With LAK, we obtain for a neutral aluminum-on-platinum antisite defect in AlMo<sub>6</sub>Pt in Pm-3 (32-atom cell) an average DOS within approximately ±0.4 eV of the Fermi level of 0.623 states/eV per atom.
With PBE, we obtain for the (100) surface of Pt2Si in I4/mmm (9.9 Å film) an average DOS within approximately ±0.2 eV of the Fermi level of 0.446 states/eV per atom.
Calculations on a freestanding sheet of Ge<sub>4</sub>H (with Cl for the outermost H) with HSE06 yield an ionization energy of 6.20 eV.
Calculations on O<sub>2</sub>Si in I4<sub>1</sub>/amd with PW91 yield an average volume per atom of 8.9 Å³ per atom. As measured, O2Si (P3221) has a volume of 12.55 Å³/atom (diffraction).
With PBEsol, we obtain for the (11-20) surface of ZrTiNbN3 in P3m1 (9.3 Å film) a mean nearest-neighbour (NN) spacing of 2.078 Å, a film thickness measured between the outermost atomic centers of 7.711 Å and a minimum distance between any two atoms of 1.941 Å.
Calculations on a (100) film of SnBi (about 9 Å thick, with Ge for the outermost Sn) with r2SCAN yield an electron work function of 4.33 eV.
Calculations on Ga2AlAs3 in Cmc21 with PBEsol yield an average volume per atom of 23.0 Å³ per atom.
Calculations on In<sub>5</sub>P<sub>3</sub>Sb<sub>2</sub> in R3m with PBEsol yield a G<sub>H</sub> of 24.60 GPa, a modulus of elasticity (Hill average) of 64.06 GPa, an elastic stiffness c11 of 90.27 GPa, an elastic stiffness c12 of 38.31 GPa and an elastic stiffness c13 of 31.65 GPa.
Calculations on Hf<sub>4</sub>S<sub>6</sub>TaTe<sub>4</sub> in P-3m1 with r2SCAN+D3(BJ) yield an average DOS within approximately ±0.4 eV of the Fermi level of 0.329 states/eV per atom.
With rSCAN, we obtain for antimony-site tin in Ca<sub>4</sub>Sb<sub>2</sub>Se in P-6m2 (25% Sn) a M<sub>tot</sub> per cell of 1 Bohr magnetons and a maximum local spin moment of 0.092 Bohr magnetons.
Calculations on silicon-site nickel in SiTa<sub>2</sub> in I4/mcm (1 in 8) with PET-OMat-S (machine-learned potential) yield a substitution energy E<sub>sub</sub> of 0.76 eV.
With PET-OMat-S (machine-learned potential), we obtain for F<sub>9</sub>FeGa<sub>2</sub> in P-3m1 a K<sub>0</sub> of 104 GPa.